HfO2 (hafnium oxide) [C2/m] by HSE06@PBE => computed minimum vertical band gap 7.149 eV [lab value: HfO2 (phase not stated): smallest direct gap = 5.9 eV]
WSSe [R3m], at 1 GPa by vdW-DF-cx => computed minimum vertical band gap 1.833 eV [lab value: WSSe (alloy, P63/mmc): optical gap = 1.77 eV (1 layer, micro-photoluminescence peak)]
rutile tin dioxide by r2SCAN => computed minimum vertical band gap 1.911 eV [lab value: band gap = 3.47 eV (298 K)]
Tl4SnS4 [P-43m] by PBE => computed minimum vertical band gap 1.561 eV [lab value: Tl4SnS4 (P21/c): band gap = 2.0 eV]
KLaZr2O6 [Pmma], biaxial ε_∥ = +1.5%, (001) plane by TPSS => computed minimum vertical band gap 3.482 eV
ordered Hf0.5Ti0.5O2 [P-4m2] by r2SCAN => computed minimum vertical band gap 2.919 eV
ordered Ge0.25Si0.75O2 [C2/m], biaxial ε_∥ = -1.6%, (001) plane by r2SCAN => computed minimum vertical band gap 5.045 eV
Sr3PCl3 [Pm-3m] by GW (G₀W₀@PBE) => computed minimum vertical band gap 2.857 eV
Ga2AlAs3 [I-4m2], under biaxial strain of +3% in the (001) plane, other dimensions fixed by HSE06@PBE => computed minimum vertical band gap 0.732 eV
ordered MoS1.5Te0.5 [P3m1], under uniaxial strain of +1% in the [11-20] direction, other dimensions fixed by LDA (remark: doubtful: the gap is so narrow that the bands may be crossed or inverted) => computed minimum vertical band gap 0.959 eV
ordered ScIn0.5Al0.5O3 [R3], biaxial ε_∥ = -1%, (0001) plane by r2SCAN => computed minimum vertical band gap 4.766 eV
ordered Zn0.25Cd0.75O [P-43m], biaxial ε_∥ = +1%, (111) plane by r2SCAN+D3(BJ) => computed minimum vertical band gap 0.167 eV [lab value: unstrained Zn0.25Cd0.75O (alloy, Fm-3m): optical gap = 2.8 eV]
ordered K0.5Rb0.5AlGeO4 [P3], biaxial ε_∥ = +3%, (0001) plane by HSE06 => computed minimum vertical band gap 5.222 eV
ZnSeO4 (zinc selenate), 2D form by HSE06@PBE => computed minimum vertical band gap 3.675 eV
SrSc2HfO6 [R32] by AM05 => computed minimum vertical band gap 2.888 eV
ordered Mo0.25W0.75Se2, 2D form, biaxially strained in plane by +2% by HSE06@PBE => computed minimum vertical band gap 1.723 eV
ordered Al0.5Ga0.5N [P3m1] by PBEsol => computed minimum vertical band gap 2.673 eV
InAg7S4 [C2/m] by PBEsol => computed minimum vertical band gap 0.982 eV
BaSrTi2O6 [P4/mmm], +1.5% biaxial strain in the (001) plane by LDA => computed minimum vertical band gap 1.839 eV [lab value: BaSrTi2O6 (alloy, Pm-3m): smallest direct gap = 3.96 eV (film, optical transmittance)]
smithsonite (zinc carbonate) [R-3c] by LDA => computed minimum vertical band gap 4.793 eV
BaFe2HfO6 [R3] by HSE06 => computed minimum vertical band gap 3.467 eV, largest local magnetic moment (spin contribution) 4.120 μB
ordered NaBiS1.5Te0.5 [Cm], +0.8% strain applied along the [100] axis by PBE0@PBE => computed minimum vertical band gap 2.559 eV
Ga2CS [R3m] by GW (G₀W₀@PBE) => computed minimum vertical band gap 1.928 eV
cubic PbHfO3 [Pm-3m] by HSE06@PBE => computed minimum vertical band gap 3.535 eV [lab value: PbHfO3 (perovskite, Pbam): band gap = 3.4 eV (optical measurement)]